formula; space group; system; functional; remark; result; measured
Hf2CAs; R-3m; -; DFT (LDA); -; "crystallographic density Dx 12.15 g/cm3; mean distance to the closest neighbouring atom 2.398 Å; lattice parameter a 3.398 Å; lattice constant c 18.20 Å; average of the 6 shortest interatomic distances from the As site 2.678 Å"; -
Ruddlesden-Popper dibarium stannate; -; -; DFT-PBE; -; "crystallographic density Dx 6.395 g/cm3; mean distance to the closest neighbouring atom 2.256 Å; lattice parameter a 4.210 Å; lattice constant c 13.40 Å; average of the 6 shortest interatomic distances from the Sn site 2.098 Å"; "a = 4.143 Å (neutron powder diffraction); Ba2SnO4 (I4/mmm): density 6.4 g/cm³ (nanostructure, experimental, nanocrystalline powder, hydrostatic in toluene)"
MnCo5Pd2; P3m1; -; DFT (LDA); doubtful; "crystallographic density Dx 10.46 g/cm3; mean distance to the closest neighbouring atom 2.410 Å; lattice parameter a 2.531 Å; lattice constant c 16.09 Å; average of the 12 shortest interatomic distances from the Mn site 2.491 Å"; -
zirconium(IV) silicate; P2; -; DFT-PBEsol; -; "crystallographic density Dx 3.232 g/cm3; mean distance to the closest neighbouring atom 1.719 Å; lattice parameter a 5.888 Å; unit cell dimension b 5.596 Å; lattice constant c 8.734 Å; interaxial angle β in the conventional cell 100.9 °"; ZrSiO4 (zircon, I41/amd): density 4.68 g/cm³ (298 K, approximate)
HgCdSTe; P3m1; -; DFT-PBEsol; -; "crystallographic density Dx 6.668 g/cm3; mean distance to the closest neighbouring atom 2.614 Å; lattice parameter a 4.355 Å; lattice constant c 7.166 Å; average of the 4 shortest interatomic distances from the Cd site 2.653 Å"; -
nickel; -; -; DFT-PBE; doubtful; "crystallographic density Dx 9.020 g/cm3; mean distance to the closest neighbouring atom 2.482 Å; lattice parameter a 3.509 Å; average of the 12 shortest interatomic distances from the Ni site 2.482 Å"; density 8.8 g/cm³ (fcc, 293 K), a = 3.524 Å (face-centered cubic, 300 K)
CuAlW2O8; P2; -; DFT-PBEsol; -; "crystallographic density Dx 7.840 g/cm3; mean distance to the closest neighbouring atom 1.876 Å; lattice parameter a 4.545 Å; unit cell dimension b 5.572 Å; lattice constant c 4.903 Å; interaxial angle β in the conventional cell 90.43 °"; -
BaPbO2; P4/mmm; -; DFT-PBE; -; "crystallographic density Dx 7.753 g/cm3; mean distance to the closest neighbouring atom 2.703 Å; lattice parameter a 3.863 Å; lattice constant c 5.405 Å; average of the 6 shortest interatomic distances from the Pb site 2.722 Å"; -
TaTe4; P4/mcc; -; DFT-PBEsol; -; "crystallographic density Dx 7.978 g/cm3; mean distance to the closest neighbouring atom 2.866 Å; lattice parameter a 6.514 Å; lattice constant c 6.783 Å; average of the 8 shortest interatomic distances from the Ta site 2.866 Å"; a = 6.515, c = 6.811 Å (X-ray diffraction)
B2 ScAg; -; -; DFT-PBEsol; -; "crystallographic density Dx 6.555 g/cm3; mean distance to the closest neighbouring atom 2.930 Å; lattice parameter a 3.383 Å; average of the 8 shortest interatomic distances from the Sc site 2.930 Å"; a = 3.412 Å (experimental lattice constant quoted from earlier work)
In4AlSbAs4; Cm; -; DFT (r2SCAN); -; "crystallographic density Dx 5.274 g/cm3; mean distance to the closest neighbouring atom 2.589 Å; lattice parameter a 14.30 Å; unit cell dimension b 4.333 Å; lattice constant c 10.57 Å; interaxial angle β in the conventional cell 119.3 °"; -
CeCuSn; P63mc; -; DFT-PBEsol; -; "crystallographic density Dx 8.122 g/cm3; mean distance to the closest neighbouring atom 2.785 Å; lattice parameter a 4.566 Å; lattice constant c 7.302 Å; average of the 7 shortest interatomic distances from the Cu site 2.874 Å"; a = 4.584, c = 7.858 Å (NdPtSb type (low-temperature alpha), Guinier powder X-ray diffraction)
Zr2NbHfSi4; Pm; -; DFT (r2SCAN); -; "crystallographic density Dx 6.982 g/cm3; mean distance to the closest neighbouring atom 2.563 Å; lattice parameter a 5.229 Å; unit cell dimension b 3.760 Å; lattice constant c 6.848 Å; interaxial angle β in the conventional cell 90.79 °"; -
CuIn5S8; F-43m; -; DFT-PBEsol; -; "crystallographic density Dx 4.892 g/cm3; mean distance to the closest neighbouring atom 2.457 Å; lattice parameter a 10.67 Å; average of the 4 shortest interatomic distances from the Cu site 2.327 Å"; Cu0.5In2.5S4 (alloy, spinel, Fd-3m): density 4.85 g/cm³ (X-ray density)
SbBN2; Pmma; -; rev-vdW-DF2; -; "crystallographic density Dx 5.224 g/cm3; mean distance to the closest neighbouring atom 1.617 Å; lattice parameter a 6.159 Å; unit cell dimension b 2.825 Å; lattice constant c 5.868 Å; average of the 3 shortest interatomic distances from the Sb site 2.146 Å"; -
Pd2AuBi; Fm-3m; -; DFT (LDA); -; "crystallographic density Dx 14.84 g/cm3; mean distance to the closest neighbouring atom 2.823 Å; lattice parameter a 6.519 Å; average of the 8 shortest interatomic distances from the Bi site 2.823 Å"; -
Ga3AlN4; P-43m; -2% biaxial strain in the (001) plane; DFT-PBEsol; -; "crystallographic density Dx 5.553 g/cm3; mean distance to the closest neighbouring atom 1.903 Å; shortest Ga–X distance (X in the first shell) 1.935 Å; maximum first-shell Ga–neighbour separation r_max 1.936 Å; lattice strain Δd/d0 of the (001) planes 2.114 %"; -
Pt2S2SeTe; P3m1; -; r2SCAN+D3(BJ); -; "crystallographic density Dx 8.851 g/cm3; mean distance to the closest neighbouring atom 2.513 Å; lattice parameter a 3.585 Å; lattice constant c 11.14 Å; average of the 6 shortest interatomic distances from the Pt site 2.537 Å"; -
CdHgC2S6; R-3; -; DFT-PBE; -; "crystallographic density Dx 4.135 g/cm3; mean distance to the closest neighbouring atom 1.920 Å; lattice parameter a 6.093 Å; lattice constant c 19.84 Å; average of the 6 shortest interatomic distances from the Hg site 2.779 Å"; -
YGa3N4; Pm-3m; -; DFT (LDA); -; "crystallographic density Dx 6.816 g/cm3; mean distance to the closest neighbouring atom 2.209 Å; lattice parameter a 4.419 Å; average of the 6 shortest interatomic distances from the Ga site 2.209 Å"; -
α-LiAlO2; R-3m; -; DFT-PBEsol; -; "crystallographic density Dx 3.401 g/cm3; mean distance to the closest neighbouring atom 1.961 Å; lattice parameter a 2.803 Å; lattice constant c 14.19 Å; average of the 6 shortest interatomic distances from the Al site 1.915 Å"; density 3.401 g/cm³ (α), a = 2.801, c = 14.214 Å (α, NaHF2 type)
Ir3Ag; Cmmm; -; DFT-PBEsol; -; "crystallographic density Dx 19.50 g/cm3; mean distance to the closest neighbouring atom 2.712 Å; lattice parameter a 5.480 Å; unit cell dimension b 7.844 Å; lattice constant c 2.712 Å; average of the 12 shortest interatomic distances from the Ir site 2.742 Å"; -
LaLuTi2O6; I-42m; -; DFT (r2SCAN); -; "crystallographic density Dx 7.200 g/cm3; mean distance to the closest neighbouring atom 2.073 Å; lattice parameter a 5.434 Å; lattice constant c 7.899 Å; average of the 6 shortest interatomic distances from the Ti site 1.991 Å"; -
Au2ClBr; Amm2; -; DFT-PBEsol; -; "crystallographic density Dx 10.16 g/cm3; mean distance to the closest neighbouring atom 2.745 Å; lattice parameter a 3.557 Å; unit cell dimension b 4.022 Å; lattice constant c 11.64 Å; mean radius of the first coordination shell around the gold site 2.824 Å"; -